## Cu3AsO2Se2 (C2)
r2SCAN meta-GGA results
E_f: -0.44 eV per atom

## intermetallic SrCu₂In₅ (C2/m)
HSE06 hybrid DFT results
electronic DOS in a window of about ±0.2 eV centered on the Fermi energy: 0.267 states/eV per atom

## intermetallic NiCuAl₂ (R3m)
DFT (PBEsol) results
stiffness matrix element C13: 81.06 GPa
stiffness matrix element C33: 259.4 GPa
stiffness matrix element C44: 60.88 GPa
Poisson's ratio (Voigt–Reuss–Hill average): 0.313
longitudinal sound velocity vl (polycrystalline): 5.933 km s⁻¹
S-wave velocity of the polycrystalline material: 3.094 km s⁻¹

## titanium lead germanide Ti₈Pb₃Ge (Imm2)
r2SCAN meta-GGA results
atomic volume: 18.2 Å³/atom

## intermetallic CaPtAl (P4/nmm)
r2SCAN meta-GGA results
ρλ along the c-axis: 37.77 10⁻¹⁶ Ω m²

## intermetallic ZrRh₂Cu (P4/mmm)
DFT (PBEsol) results
remark: without LO-TO splitting
ω_max(Γ): 225 cm-1

## intermetallic ScHfMo₄ (F-43m), at 10 GPa
PET-OMat-S (machine-learned potential) results
remark: without LO-TO splitting
ω_max(Γ): 360 cm-1

## intermetallic Sc₂RuPt (P4/mmm)
DFT (PBEsol) results
K0: 159 GPa

## intermetallic SrLaPt₂Zn₂ (P-3m1)
DFT-LDA results
E_f: -0.76 eV per atom

## silver mercury bismuth arsenide AgHgBi₂As₂ (Pm)
r2SCAN meta-GGA results
min. optical phonon freq. at Γ (imag. as negative): 43.39 cm-1

## ZnCu₂ICl₃ (Cm)
PET-OMat-S+D3(BJ) (machine-learned potential) results
atomic volume: 23.2 Å³/atom

## ZnCd2STe2 (C222)
DFT-LDA results
remark: doubtful: the gap is so narrow that the bands may be crossed or inverted
theoretical E_gap: 0.12 eV

## Hg2SnSiAs4 (I-42m)
DFT (PBEsol) results
theoretical E_gap: 0.00 eV

## Sc3GaN4 (Pmmm), +2.4% biaxial strain in the (010) plane
PBEsol0 results
theoretical E_gap: 2.17 eV

## RuAsTe (P2₁/c)
MACE-MPA-0 (machine-learned potential) results
atomic volume: 20.3 Å³/atom

## magnesium nitride Mg₃N₂ (P6₃/mmc), (0001)-plane biaxial strain: -0.75%
HSE12 results
theoretical lowest direct band-gap energy E_dir: 2.990 eV
strain energy: 1.344 meV/atom
average in-plane normal stress (+ tensile, − compressive): -2.353 GPa
experimental value: unstrained Mg3N2 (anti-bixbyite, Ia-3): band gap 2.8 eV

## potassium rhodium sulfide KRhS₂ (R-3m)
r2SCAN meta-GGA results
atomic volume: 23.5 Å³/atom

## intermetallic SrMgInZn (R3m)
HSE06 hybrid DFT results
min. optical phonon freq. at Γ (imag. as negative): 78.02 cm-1

## Al₇P₂As₂Sb₃ (I-4m2)
r2SCAN meta-GGA results
atomic volume: 24.8 Å³/atom

## ordered Cd₀.₆Hg₀.₄Se (R3m)
DFT (PBEsol) results
atomic volume: 28.4 Å³/atom

## TaGdSbO (P4/nmm)
HSE06 hybrid DFT results
theoretical E_gap: 0.00 eV

## intermetallic AuZn₂Al (I-4m2)
PET-OMat-S (machine-learned potential) results
min. optical phonon freq. at Γ (imag. as negative): 95.04 cm-1

## Al2Sn2SeS3 (Fmm2)
r2SCAN meta-GGA results
Se–neighbour distance averaged over the 2 closest atoms: 2.419 Å

## Cu3Au-type PbPt₃
DFT-LDA results
remark: without LO-TO splitting
ω_max(Γ): 162 cm-1

## calcium platinum gallium nitride Ca₂PtGaN (P4/mmm)
r2SCAN+SOC results
electronic DOS in a window of about ±0.2 eV centered on the Fermi energy: 0.624 states/eV per atom

## In₇P₂As₂Sb₃ (R3m), ε_[0001] = -2.4%, uniaxial
DFT (PBEsol) results
strain energy: 4.346 meV/atom
uniaxial stress (tension positive): -1.915 GPa

## Sc3VO4Br4 (Fmm2)
PBEsol+SOC results
total magnetic moment per atom: 0.17 μ_B/atom

## SrZnC2O6 (R-3), +1.5% biaxial strain in the (10-10) plane
DFT (PBEsol) results
static relative permittivity: 11.9

## ordered SrGa₁.₅Al₀.₅ (P-6m2)
r2SCAN meta-GGA results
E_f: -0.54 eV per atom

## SrBaSe₂O₆ (R-3), +1.5% axial strain along [1-100] at fixed cross-section
DFT (PBEsol) results
min. optical phonon freq. at Γ (imag. as negative): 72.97 cm-1
mean high-frequency relative permittivity: 3.279
isotropically averaged refractive index n(λ → ∞): 1.811

## BeTe (P42/mnm), at 2 GPa
DFT (PBEsol) results
remark: without LO-TO splitting
ω_max(Γ): 529 cm-1
experimental value: BeTe (F-43m): highest zone-centre phonon 461 cm⁻¹ (film, Raman scattering)

## Ta₂CSeTe (Cm)
BEEF-vdW results
atomic volume: 19.1 Å³/atom